Computed values

1. PtPdSi2 (space group Pmn21): PBEsol volume per atom 14.7 Å3/atom
2. BaHfCCl (space group R3m): PBE volume per atom 20.9 Å3/atom
3. CdZnSiO4 (space group Imma): PBE+D3 volume per atom 11.0 Å3/atom
4. Hf3Ge2 (space group P4/mbm): PBEsol volume per atom 18.3 Å3/atom
5. MnNiAl2 (space group P4/mmm): PBE volume per atom 12.6 Å3/atom
6. K4NiPdAs4 (space group C2/m): PBEsol volume per atom 26.6 Å3/atom
7. α-quartz SiO2 (space group P3221): PBE volume per atom 13.4 Å3/atom [expt.: volume = 12.56 Å³/atom (298 K, diffraction)]
8. HfZr3N4 (space group Imm2): r2SCAN volume per atom 11.9 Å3/atom
9. ordered Cd0.2Zn0.8Se (space group I-4m2): MACE-MPA-0 (machine-learned potential) volume per atom 24.9 Å3/atom
10. BiSb3Se3Te3 (space group Cm): PBE+D3(BJ) volume per atom 29.4 Å3/atom
11. ordered Ba0.5Sr0.5Hf0.75Zr0.25O3 (space group P4mm): PBEsol volume per atom 14.1 Å3/atom
12. Sr2Fe4P3Br3 (space group Amm2): PET-OMat-S (machine-learned potential) volume per atom 22.2 Å3/atom